| formula | symmetry | case | method | volume [Å³ per atom] | expt. |
|---|---|---|---|---|---|
| Cr5Cs12F7O16 | C2 | - | r2SCAN+U | 22.1 | - |
| InK2NaP2 | Ibam | - | r2SCAN meta-GGA | 27.4 | volume = 27.34 Å³/atom (diffraction) |
| Na2S | P4_2/mnm | - | r2SCAN meta-GGA | 27.3 | Na2S (Fm-3m): volume = 23.39 Å³/atom (diffraction) |
| BrCl5Cu | P-1 | - | r2SCAN+rVV10 | 28.4 | - |
| MnPd2Ga4 | P42/mmc | - | r2SCAN meta-GGA | 15.3 | - |
| B6CaFe2 | Immm | - | r2SCAN meta-GGA | 8.9 | - |
| HfO6TeZn | P321 | - | r2SCANh | 11.5 | - |
| CSi3U5 | P6_3/mcm | spin-paired calculation | r2SCAN meta-GGA | 18.4 | - |